DFT results

When ordered InTe₀.₅Se₀.₂₅S₀.₂₅ (Fmm2, No. 42) is calculated with PET-OMAD-S (machine-learned potential), the formation energy is -0.33 eV/atom. We ran r²SCAN on a two-dimensional (2D) nanosheet of TiSe₂ (titanium diselenide) (keeping the SnSe₂ lattice) and found that its E_vac − E_CBM is 5.47 eV. We ran r²SCAN on C2 Si1 V1 (P6₃mc, No. 186) (remark: without LO-TO splitting) and found that its highest phonon wavenumber at q = 0 (without LO–TO splitting) is 772 1/cm. We ran PET-OMAD-S (machine-learned potential) on FeNi2O4 (Fd-3m) (-0.8% biaxial strain in the (001) plane) and found that its strain energy per atom is 0.441 meV per atom and its mean biaxial stress (tension positive) is -1.151 GPa. When gamma-gallium selenide is calculated with LDA, the computed smallest direct gap is 0.725 eV. As measured, it has a band gap of 2.0 eV. We ran LDA on Co2 Ir1 Rh1 (P2/m, No. 10) (remark: doubtful) and found that its mean Fermi velocity ⟨v_F⟩ is 2.210 10⁵ m/s. When Nb1 O4 V1 (Cmmm, No. 65) is calculated with revPBE, the magnetic moment per atom is 0.31 μB/atom. We ran GGA-PBE on a two-dimensional (2D) nanosheet of ZnGa₂Se₄ (zinc gallium selenide) and found that its mean 2D Young's modulus is 92.42 N/m.